At the HSE level, Li2Sn2S3 (space group C2/m, no. 12) shows a computed bandgap energy of 0.71 eV.

At the HSE level, Dy3SbO3 (space group C2/m) (remark: 4f levels left out) shows a computed bandgap energy of 0.95 eV.

According to DD-r²SCANH, zircon-type scandium vanadate has a computed bandgap energy of 4.89 eV. In the lab, it shows an optical gap of 3.49 eV (77 K, lowest band of the luminescence excitation spectrum).

According to G0W0 with spin-orbit coupling, AlGeTe3 (space group P-31m, no. 162) has a computed bandgap energy of 1.66 eV.

At the HSE level, PmTiNbO6 (space group P312) (remark: 4f levels left out) shows a computed bandgap energy of 5.09 eV.

At the HSE level, gadolinium tritelluride (GdTe3) (space group Cmcm, no. 63) shows a computed bandgap energy of 0.00 eV.

At the r²SCANh level, HoLu7Ta8O32 (space group C2, no. 5) (remark: 4f levels left out) shows a computed bandgap energy of 5.55 eV.

At the r²SCAN+rVV10 level, ZnMnO3 (space group R-3) shows a computed bandgap energy of 2.09 eV.

According to HSE, Gd6WO12 (space group R-3, no. 148) has a computed bandgap energy of 4.40 eV.

At the r²SCAN+rVV10 level, La3Ni4P4 (space group Immm, no. 71) shows a computed bandgap energy of 0.00 eV.

According to HSE, SbAsTeSe2 (space group R3m, no. 160) has a computed bandgap energy of 0.48 eV.

According to HSE, Bi6WO12 (space group R-3) has a computed bandgap energy of 3.33 eV.